{"compound": "cubic Y3PbC", "space_group": "Pm-3m", "method": "DFT (PBEsol)", "DOS within ~0.2 eV of EF [states/eV per atom]": 0.444, "VRH shear modulus G [GPa]": 63.92, "Young's modulus E in the Hill approximation [GPa]": 153.3, "elastic constant C11 [GPa]": 185.3, "elastic constant C12 [GPa]": 34.68, "elastic constant C44 [GPa]": 57.30}
{"compound": "cubic Ti", "space_group": "Fm-3m", "method": "DFT (PBE)", "DOS within ~0.2 eV of EF [states/eV per atom]": 1.715, "mean Fermi speed [10⁵ m/s]": 3.400, "intraband plasma frequency ωp (isotropic average) [eV]": 5.739, "directionally averaged resistivity–mean free path product [10⁻¹⁶ Ω m²]": 5.515, "expt.": "Ti (P63/mmc): plasma energy = 2.52 eV (Drude fit by eye to infrared optical constants)"}
{"compound": "CsCl-type LaZn", "method": "DFT (PBEsol)", "DOS within ~0.2 eV of EF [states/eV per atom]": 1.015, "mean Fermi speed [10⁵ m/s]": 4.260, "intraband plasma frequency ωp (isotropic average) [eV]": 5.100, "directionally averaged resistivity–mean free path product [10⁻¹⁶ Ω m²]": 10.59}
{"compound": "B2 MgAg", "system": "+0.8% biaxial strain in the (110) plane", "method": "optB88-vdW", "DOS within ~0.2 eV of EF [states/eV per atom]": 0.283, "mean Fermi speed [10⁵ m/s]": 12.88, "intraband plasma frequency ωp (isotropic average) [eV]": 8.528, "directionally averaged resistivity–mean free path product [10⁻¹⁶ Ω m²]": 9.222, "avg. in-plane stress (+ = tension) [GPa]": 1.058}